crystal & symmetry & case & method & remark & volume [Å³ per atom] & observed \\
\hline
rhombohedral Cd2Sc3InO8 & No. 166 & - & DFT-r2SCAN & - & 13 & - \\
hexagonal GeSb4Te7 & P-3m1 & +0.75% uniaxial strain along [11-20] & rVV10 & - & 33 & - \\
Rb2ICl & Amm2 & - & PET-OMAD-S (machine-learned potential) & - & 41 & - \\
tetragonal Mg3ZnZr4Rh4 & No. 107 & - & MACE-MPA-0 (machine-learned potential) & - & 18 & - \\
trigonal Sn3SSe5 & No. 156 & - & optB88-vdW & - & 26 & - \\
hexagonal ScPtIn & No. 189 & - & HISS+SOC & - & 19 & - \\
delta-Pd2Al3 & P-3m1 & at 3 GPa & DFT-PBEsol & - & 15 & - \\
CdI2-type HfSe2 & - & +1.6% uniaxial strain along [1-100] & r2SCAN+rVV10 & - & 25 & - \\
orthorhombic AgPtCuAl & No. 47 & - & DFT-r2SCAN & - & 14 & - \\
orthorhombic Na2HgCl4 & No. 65 & - & DFT-r2SCAN & - & 25 & - \\
Li2O & Fm-3m & +0.8% biaxial strain in the (110) plane & rigid-ion Morse (force field) & - & 8 & unstrained Li2O (Fm-3m): volume = 8.22 Å³/atom (diffraction) \\
hexagonal Sc3Pb & No. 194 & - & HISS & - & 24 & - \\
tetragonal ZnSnP2 & No. 115 & -1% biaxial strain in the (001) plane & MACE-MPA-0 (machine-learned potential) & - & 23 & - \\
α′-Ga2S3 & No. 9 & at 8 GPa & DFT-PBEsol & - & 18 & Ga2S3 (Cc) at ambient pressure: volume = 21.34 Å³/atom (294 K, diffraction) \\
cubic HgMg3Se4 & No. 215 & - & DFT-PBEsol & - & 27 & - \\
CdYAuGa & F-43m & - & DFT-r2SCAN & - & 21 & - \\
CdTe & P63/mmc & - & DFT-r2SCAN & - & 28 & CdTe (F-43m): volume = 34.01 Å³/atom (diffraction) \\
hexagonal ZrWSi & No. 189 & - & DFT-PBEsol & - & 16 & - \\
monoclinic W2SnSe3S2Te & No. 8 & - & rVV10 & - & 24 & - \\
monoclinic Bi2Te3 & No. 8 & - & PET-OMAD-S+D3(BJ) (machine-learned potential) & - & 32 & Bi2Te3 (R-3m): volume = 33.87 Å³/atom (diffraction) \\
trigonal CdHg3Zn2Se6 & No. 156 & - & Stillinger-Weber (force field) & - & 26 & - \\
monoclinic ZnCd2HgSe4 & No. 8 & - & DFT-HSE06 & - & 28 & - \\
orthorhombic Cd3S2Se & No. 71 & - & rVV10 & - & 22 & - \\
tetragonal YFe2GeSi & No. 107 & - & DFT-r2SCAN & doubtful: it relaxed to a cell whose proportions differ from the given one's by over 8% & 16 & - \\
rhombohedral MgSnSe2 & No. 166 & - & DFT-PBEsol & - & 24 & - \\
Ge7C3 & Imm2 & - & PET-MAD-S 1.6 (machine-learned potential) & - & 16 & - \\
orthorhombic BaSrO4 & No. 65 & -0.5% biaxial strain in the (100) plane & DFT-PBEsol & - & 15 & - \\
TiSi4C5 & I-4 & +2.4% biaxial strain in the (001) plane & PET-MAD-S 1.6 (machine-learned potential) & - & 11 & - \\
TaMo6 & R-3m & - & DFT (LDA) & - & 15 & - \\
trigonal Li3F2Cl & No. 164 & - & DFT-HSE06 & - & 11 & - \\
AlB4N5 & I-4 & +1.5% biaxial strain in the (001) plane & rSCAN & - & 7 & - \\
Mo2IrRh & P4/mmm & +1.6% biaxial strain in the (001) plane & MS2 & - & 15 & - \\